Compound  Space group  Theory  Result  measured
GaAl2N3  Cc  G0W0+BSE  R(589 nm) 13.78 %; real refractive index (589 nm) 2.181  GaAl2N3 (alloy, P63mc): refractive index 2.176 (film, in the basal plane, prism coupling at 632.8 nm)
In2AlPSbAs  #6  GGA-PBEsol  R(589 nm) 39.91 %; real refractive index (589 nm) 4.136; extinction coefficient at 589 nm 1.074; real refractive index (193 nm) 0.923; extinction coefficient at 193 nm 2.321  -